DFT results

[DFT-r2SCAN] Ge5SSe2Te2 (space group R-3m), at 4 GPa: volume = 22.0 A^3/atom
[DFT-PBEsol] TiAgSi2 (space group P4/nmm, #129): volume = 14.9 A^3/atom
[DFT (LDA)] VFeCoGa (space group F-43m, #216): volume = 11.1 A^3/atom
[DFT-r2SCAN] VTaCoSi2 (space group I-4m2) (remark: doubtful): volume = 15.3 A^3/atom
[DFT-PBEsol] MoPt4Ni3 (space group I4/mmm, #139), pressurized to 1.5 GPa: volume = 13.3 A^3/atom
[DFT (LDA)] CuAuSn (space group I4/mmm, #139), (001) biaxial strain, ε = +2%: volume = 17.6 A^3/atom
[DFT-r2SCAN] Cs2CdZnF6 (space group Fm-3m, #225): volume = 16.4 A^3/atom
[DFT-r2SCAN] Mo3Au2 (space group I4/mmm, #139): volume = 16.4 A^3/atom
[PET-OMat-S (machine-learned potential)] Ta2B (ditantalum boride) (space group I4/mcm, #140), +1.5% [100] uniaxial strain: volume = 13.9 A^3/atom; vs measured: unstrained Ta2B (I4/mcm): volume = 13.56 Å³/atom (diffraction)
[WC] Ga4Al2As3P3 (space group P3m1): volume = 21.7 A^3/atom
[r²SCAN+D3(BJ)] C4N5S3 (space group P-1, #2): volume = 13.5 A^3/atom; vs measured: volume = 13.91 Å³/atom (293 K, diffraction)
[rigid-ion Morse (force field)] Mg2TiO4 (space group P4122): volume = 11.0 A^3/atom